Calculated properties

At the GGA-PBE level, CuAu-type GaInP₂ shows a formation energy of -0.30 eV/atom.
According to r2SCAN meta-GGA, monoclinic Ti₃HfSi₄ (Pm, no. 6) has a volume of 15.3 Å³/atom.
At the GGA-PBE level, ScGaO3 (I4/mcm) (on the lattice of ScAlO3) shows a computed band gap of 2.46 eV.
At the GFN1-xTB (tight binding) level, Cu3BrI2 (Cm) (Cm order) shows a hole mass (harmonic mean over directions) of 1.044 m_e, a shear modulus (Hill average) of 15.55 GPa, a Young's modulus (Hill average) of 42.40 GPa, a highest zone-centre vibration of the computed cell of 196.2 cm⁻¹ and an energy relative to the Imm2 order of 4.007 meV/atom.
At the revPBE level, trigonal Mg₃SeTe₂ (P3̄m1, no. 164) shows a hole mass (harmonic mean over directions) of 0.337 m_e.
Experimentally, unstrained ZrGeO4 (I41/a) has a highest zone-centre phonon of 802 cm⁻¹ (powder, Raman spectroscopy). According to GGA-PBEsol, orthorhombic ZrGeO₄ (zirconium orthogermanate) (Cmmm, no. 65) (lattice fixed to that of TiGeO₄) (remark: without LO-TO splitting) has a highest zone-center phonon frequency of 924 cm-1.
According to GGA-PBEsol, orthorhombic Hf₃ZrO₈ (C222, no. 21) (remark: doubtful) has a formation energy of -3.62 eV/atom.
At the GGA-PBEsol level, monoclinic In₃AlSb₄ (Cm, no. 8) shows a computed band gap of 0.00 eV.
At the PET-OMat-S (machine-learned potential) level, tetragonal LiFeAsO₄ (lithium iron(II) arsenate) (I4̄, no. 82) shows a lowest optical phonon at the zone centre (negative if imaginary) of 144.1 cm⁻¹.
According to GGA-PBEsol, Mn2IrCo (C2/m) (at 5 GPa) (remark: not the ground state) has a net magnetic moment of 0.19 μB/atom.
At the DFT-LDA level, tetragonal InSb (indium monoantimonide) (P4/nmm, no. 129) (remark: doubtful) shows a density of states within about 0.2 eV of the Fermi level of 0.340 states/eV per atom and a mean Fermi velocity of 6.212 10⁵ m/s.
At the GFN1-xTB (tight binding) level, monoclinic W₃NbS₇Se (Pm, no. 6) (biaxially strained by -1% in the (001) plane) shows an energy relative to the unstrained cell of 2.053 meV/atom and a mean in-plane stress, positive in tension of -2.120 GPa.
As measured, unstrained AlSb (F-43m) has an electronic permittivity of 10.24 (300 K). As measured, unstrained AlSb (cubic, F-43m) has a refractive index of 3.2 (at 5000 nm). At the GGA-PBE level, wurtzite AlSb (P63mc) (+2.4% biaxial strain in the (11-20) plane) (remark: doubtful) shows a mean electronic relative permittivity of 12.33 and a long-wavelength refractive index (mean over directions) of 3.511.
Experimentally, K2SnCl6 (Fm-3m) at ambient pressure has a volume of 27.64 Å³/atom (diffraction). According to GGA-PBEsol, cubic K₂SnCl₆ (potassium chlorostannate) (Fm3̄m, no. 225) (1 GPa) has a volume of 25.8 Å³/atom.
At the r2SCAN meta-GGA level, Ga4ScAlN6 (Cm) (-3.6% uniaxial strain along [001]) shows a longest distance from Al to its first shell of neighbours of 1.923 Å and a mean transverse strain of 1.091 %.
When unstrained PdH (Fm-3m) is measured, the volume is 8.12 Å³/atom (diffraction). At the MACE-MPA-0 (machine-learned potential) level, cubic PdH (palladium monohydride) (Fm3̄m, no. 225) (biaxially strained by +0.8% in the (001) plane) shows a volume of 9.0 Å³/atom.
At the GGA-PBE level, monoclinic Zr₃Hf₂Se₁₀ (C2/m, no. 12) shows a formation energy of -1.02 eV/atom.
At the r2SCAN meta-GGA level, half-Heusler NiMnSb (F-43m) shows a lowest optical phonon at the zone centre (negative if imaginary) of 180.7 cm⁻¹.
At the r2SCAN meta-GGA level, tetragonal PdIrFe₂ (P4/mmm, no. 123) (biaxially strained by +1.6% in the (001) plane) shows a net magnetic moment of 0.00 μB/atom.
At the SevenNet-l3i5+D3(BJ) (machine-learned potential) level, hexagonal MoSSe (P6̄m2, no. 187) (uniaxial strain ε = +1% along [0001]) shows an energy relative to the unstrained cell of 0.302 meV/atom and a uniaxial stress, positive in tension of 0.499 GPa.
According to GGA-PBE, CsCl-type AgLi (uniaxial strain ε = +2% along [110]) has a density of states within about 0.2 eV of the Fermi level of 0.299 states/eV per atom, an energy relative to the unstrained cell of 0.957 meV/atom and a uniaxial stress, positive in tension of 0.749 GPa.
According to rev-vdW-DF2, tetragonal Sn₂OS (P4̄m2, no. 115) (lattice fixed to that of Pb₂OS) has a mean distance to the nearest neighbour of 2.595 Å and a mean distance from the Sn site to its 4 nearest neighbours of 2.595 Å.
At the GGA-PBE level, monoclinic Ga₄P₂AsSb (Pm, no. 6) shows a mean distance from the Ga site to its 4 nearest neighbours of 2.493 Å.
When MgSiP2 (I-42d) is measured, the band gap is 2.03 eV (chalcopyrite, 298 K, pseudodirect, E perpendicular to c, photoconductivity). According to HSE06@PBE, chalcopyrite magnesium silicon diphosphide (I4̄2d, no. 122) has a computed smallest direct gap of 2.034 eV.
At the GGA-PBEsol level, monoclinic Zn₂Cd₃S₃Se₂ (Cm, no. 8) (uniaxial strain ε = +0.75% along [001]) shows a hole mass (harmonic mean over directions) of 0.248 m_e, an energy relative to the unstrained cell of 0.275 meV/atom and a uniaxial stress, positive in tension of 0.611 GPa.
According to r2SCAN meta-GGA, Pb2SSe (C2/m) (remark: doubtful) has a hole mass (harmonic mean over directions) of 0.145 m_e.
At the PBE+D3(BJ) level, trigonal SnVSe₄ (P3m1, no. 156) (1.5 GPa) shows a density of states within about 0.2 eV of the Fermi level of 0.406 states/eV per atom, a spin polarisation near the Fermi level of 69.53 % and a largest spin moment on one atom of 1.264 μB.
According to GGA-PBE, monoclinic VTaO₅ (Cm, no. 8) (uniaxial strain ε = +1.5% along [100]) has a hole mass (harmonic mean over directions) of 2.224 m_e.
According to rev-vdW-DF2, trigonal CdPbS₂ (P3m1, no. 156) has a formation energy of -0.57 eV/atom.
At the GGA-PBE level, rhombohedral ZnCaTe₂ (R3̄m, no. 166) shows a hole mass (harmonic mean over directions) of 0.368 m_e.
At the rev-vdW-DF2 level, Mg2CdSnS4 (Pmm2) shows a formation energy of -0.73 eV/atom.
According to PBE+D4, rhombohedral AlGaO₃ (R3m, no. 160) (biaxially strained by -1% in the (0001) plane) has a hole mass (harmonic mean over directions) of 0.808 m_e, an energy relative to the unstrained cell of 3.386 meV/atom and a mean in-plane stress, positive in tension of -5.355 GPa.